Task: estimate the SevenNet-0 (machine-learned potential) result for orthorhombic MgZnSi₄O₁₀ [Amm2].
Answer: volume 9.8 Å^3/atom

Task: estimate the GGA-PBEsol result for hexagonal W₂CO [P6̄m2].
Answer: volume 10.7 Å^3/atom

Q: What does PET-MAD-S 1.6 (machine-learned potential) give for monoclinic ordered TiSi₀.₆₂₅Ge₀.₃₇₅ [P2/m] ((001) biaxial strain, ε = +1.5%)?
A: The volume is 15.3 Å^3/atom.

Task: estimate the rigid-ion Morse (force field) result for wurtzite magnesium monoxide ((101̄0) biaxial strain, ε = -2%).
Answer: volume 11.9 Å^3/atom
In experiments on unstrained MgO (Fm-3m), the volume is 9.31 Å³/atom (296 K, diffraction).

Task: estimate the GGA-PBE result for cubic Co₂RuSi [Fm3̄m] (remark: doubtful).
Answer: volume 12.0 Å^3/atom

Q: What does PBE+D3(BJ) give for monoclinic HfPtS₂Se₂ [C2/m]?
A: The volume is 21.0 Å^3/atom.

Q: What does GGA-PBE give for monoclinic Fe₂CoNi [Cm] (5 GPa)?
A: The volume is 11.1 Å^3/atom.

Task: estimate the MEAM (force field) result for orthorhombic MnFeNi₂ [Pmmm] ((001) biaxial strain, ε = -2%).
Answer: volume 11.4 Å^3/atom

Task: estimate the GGA-PBEsol result for orthorhombic TiPtSi₂ [Pmmm].
Answer: volume 13.9 Å^3/atom

Task: estimate the rev-vdW-DF2 result for tolbachite (copper dichloride) [C2/m].
Answer: volume 21.4 Å^3/atom
Experiment gives it a volume of 21.92 Å³/atom (diffraction).

Q: What does MACE-MPA-0 (machine-learned potential) give for cubic lead(II) zirconate [Pm3̄m] (starting from the Pm-3m structure)?
A: The volume is 14.9 Å^3/atom.
In experiments on PbZrO3 (Pbam), the volume is 14.25 Å³/atom (300 K, diffraction).

Q: What does DFT-LDA give for 1T-platinum(IV) selenide [P3̄m1]?
A: The volume is 19.3 Å^3/atom.
As measured, it has a volume of 20.18 Å³/atom (diffraction).

Task: estimate the r2SCAN meta-GGA result for hexagonal Sc₅GaN₆ [P6̄m2].
Answer: volume 13.0 Å^3/atom

Q: What does SevenNet-l3i5 (machine-learned potential) give for PbMgSSe [P3m1] (at 2 GPa)?
A: The volume is 29.9 Å^3/atom.

Task: estimate the PET-OMAD-S (machine-learned potential) result for Li2SnMoO6 [R3].
Answer: volume 10.4 Å^3/atom

Task: estimate the GFN1-xTB (tight binding) result for rhombohedral Co₃NiSi₄ [R3].
Answer: volume 11.7 Å^3/atom

Q: What does DFT-LDA give for tetragonal NbWFe₂Ga₄Ge₄ [I4̄2m] (remark: not the ground state)?
A: The volume is 15.3 Å^3/atom.

Q: What does GGA-PBEsol give for rhombohedral Zr₅Al₂C₃ [R3̄m] (uniaxial strain ∥ [112̄0]: -3%)?
A: The volume is 15.9 Å^3/atom.

Q: What does GGA-PBE give for orthorhombic CdSn₄SSe₄ [Imm2]?
A: The volume is 27.8 Å^3/atom.

Task: estimate the PET-OMat-S (machine-learned potential) result for tetragonal PbSnSSe [P4/mmm] (uniaxial strain ∥ [110]: +2%).
Answer: volume 28.0 Å^3/atom

Task: estimate the GGA-PBE result for monoclinic NiFe [P2/m].
Answer: volume 11.4 Å^3/atom
Experiment gives NiFe (P4/mmm) a volume of 11.49 Å³/atom (diffraction).

Task: estimate the GGA-PBEsol result for orthorhombic SnPbGe₂ [Pmm2].
Answer: volume 23.9 Å^3/atom

Task: estimate the GGA-PBE result for tetragonal Sr₂RuZrO₆ [P4/mmm] (8 GPa).
Answer: volume 12.9 Å^3/atom

Q: What does GGA-PBE give for tetragonal Pb₂BiTaO₆ [P4/mmm]?
A: The volume is 15.7 Å^3/atom.

Task: estimate the GGA-PBEsol result for orthorhombic Sr₂ZrHfO₆ [Amm2] (2 GPa).
Answer: volume 13.8 Å^3/atom

Task: estimate the GGA-PBEsol result for Ta3Re7 [P3m1] (at 6 GPa).
Answer: volume 15.3 Å^3/atom

Q: What does rigid-ion Morse (force field) give for BaSrTi2O6 [Fm-3m]?
A: The volume is 12.5 Å^3/atom.

Q: What does PET-OMAD-S (machine-learned potential) give for tetragonal AgAl₃ [P4/mmm] ((001) biaxial strain, ε = -2%)?
A: The volume is 15.7 Å^3/atom.

Q: What does GGA-PBEsol give for matlockite (PbFCl) [P4/nmm] (at 1 GPa)?
A: The volume is 20.3 Å^3/atom.
Experiment gives PbFCl (P4/nmm) at ambient pressure a volume of 20.31 Å³/atom (diffraction).

Task: estimate the PBE+U result for cubic Eu₅Ru₃Al₂ [I2₁3].
Answer: volume 25.5 Å^3/atom

Task: estimate the GGA-PBEsol result for orthorhombic InAgO [Cmme].
Answer: volume 17.9 Å^3/atom

Q: What does GFN1-xTB (tight binding) give for SiSn [I-4m2]?
A: The volume is 18.9 Å^3/atom.